Simulation summary

formula  symmetry  system  theory  remark  computed E_g (direct) [eV]  lab value
BiSb₃Se₄Te₂  Pm  -  GW (G₀W₀@PBEsol)  -  0.441  -
β-K₂Hg₃Ge₂S₈  -  uniaxial strain ε = -1.5% along [100]  LAK  -  2.544  -
InS  C2/m  -  PBE+D3(BJ)  -  1.414  InS (Pnnm): smallest direct gap = 2.44 eV (single crystal, 300 K, optical measurements)
BN  -  sheet  PBE  -  4.697  -
BaSrHf₂O₆  P4/mmm  uniaxial strain ε = -1.2% along [001]  rev-vdW-DF2  -  3.992  -
SnGeS₂  Cm  -  B3PW91  doubtful: the step to a band edge, which was taken from another method's bands, may not hold here  0.167  -
SnSi₂O₆  C222  -  revPBE  -  3.455  -
InGaS₂  P3̄m1  -  HSE06@PBE  -  1.792  -
α-Cd₃TeO₆  -  ε_biax = -1% in the (001) plane  HSE06@PBE  -  2.249  -
HfZr₂TiO₈  Cm  ε_biax = -0.75% in the (010) plane  PBEsol  -  3.091  -
Cu₃TaSe₄  P4̄3m  same cell size and shape as Cu₃TaS₄  HSE06  -  2.656  -
Zn₄Te₃S  P4̄3m  -2.4% (001) biaxial strain, out-of-plane dimension fixed  HSE06@PBE  -  2.060  -